{"formula": "AgMgP", "sg": "No. 216", "xc": "PBEsol", "formation energy per atom [eV per atom]": -0.35}
{"formula": "Zn2Pb3S5", "sg": "No. 8", "case": "V_Pb^× (site 3 of 3), supercell size: 30 atoms", "xc": "r2SCAN", "mean outward NN displacement Δr around the defect [Å]": 0.180, "greatest distance moved by any host atom [Å]": 0.228}
{"formula": "CuPtZr4(100) surface", "sg": "No. 97", "case": "13.3 Å thick", "xc": "PBEsol", "electronic DOS in a window of about ±0.2 eV centered on the Fermi energy [states/eV per atom]": 1.089}
{"formula": "Ta2Zn3O8", "sg": "No. 15", "xc": "PBEsol", "a-axis length [Å]": 8.848, "b-axis length [Å]": 8.409, "unit cell dimension c [Å]": 9.498, "cell angle beta (conventional cell) [degrees]": 116.0, "expt.": "a = 9.499, b = 8.411, c = 8.881 Å (single crystal, single-crystal X-ray diffraction, on the paper's own axes)"}
{"formula": "Y3Pd12Ag", "sg": "P4/mmm", "xc": "r2SCAN", "electronic DOS in a window of about ±0.4 eV centered on the Fermi energy [states/eV per atom]": 0.621}
{"formula": "In3Sr5", "sg": "No. 69", "case": "Sn_In (site 1 of 3), 1-in-12 replacement", "xc": "MACE-MPA-0 (machine-learned potential)", "substitution energy [eV]": -0.75}
{"formula": "α-SnO", "sg": "P4/nmm", "case": "Ge substituting for Sn, 1 in 16", "xc": "HSE06", "electronic DOS in a window of about ±0.4 eV centered on the Fermi energy [states/eV per atom]": 0.020}
{"formula": "InAl3P2As2", "sg": "P-4m2", "case": "Be substituting for Al (next to 2 As and 2 P), 1 in 12", "xc": "HSE06", "remark": "doubtful: the k-mesh, or the interpolation on it, may be too coarse", "total magnetization of the cell [μB]": 0.999, "maximum atom-resolved spin moment [μB]": 0.120}
{"formula": "Al2Zn9Sc3", "sg": "No. 12", "case": "Zr_Sc (12-fold site), 1-in-6 replacement", "xc": "r2SCAN", "substitution energy [eV]": 0.29}
{"formula": "Ga7PAs2Sb4", "sg": "No. 44", "case": "P_As^× (site 1 of 2), 28-atom simulation cell, with respect to the elemental phases", "xc": "HSE06", "remark": "doubtful: it includes the strain energy of another functional's geometry", "formation energy E_f [eV]": 0.10}
{"formula": "MnS2 (manganese disulphide)", "sg": "No. 166", "case": "sheet, 4-layer-thick film", "xc": "rVV10", "total magnetic moment per atom [μB per atom]": 0.98}
{"formula": "ordered W0.5Mo0.5Pt2(110) surface", "sg": "No. 123", "case": "3.9 Å thick", "xc": "r2SCAN+SOC", "remark": "doubtful: it includes the strain energy of another functional's geometry", "surface energy per unit area [J/m^2]": 2.53}
{"formula": "RuCuCo2Al4", "sg": "I4/mmm", "case": "neutral Cu-on-Ru antisite, 32-atom cell", "xc": "r2SCAN", "mean outward NN displacement Δr around the defect [Å]": 0.006, "greatest distance moved by any host atom [Å]": 0.020}
{"formula": "YNiZn3", "sg": "P21/m", "case": "(010) surface, 4.0 Å film", "xc": "LDA", "electronic DOS in a window of about ±0.2 eV centered on the Fermi energy [states/eV per atom]": 0.584}
{"formula": "Al4Pt4Mo2Nb", "sg": "No. 8", "case": "V_Pt^× (next to 2 Al, 2 Mo, 2 Nb and 6 Pt), 33-atom simulation cell, with respect to the elemental phases", "xc": "PET-OMat-S (machine-learned potential)", "formation energy E_f [eV]": 2.01}
{"formula": "InPt6Co", "sg": "No. 47", "case": "Pd_Co, 1-in-4 replacement", "xc": "r2SCAN", "substitution energy [eV]": 0.54}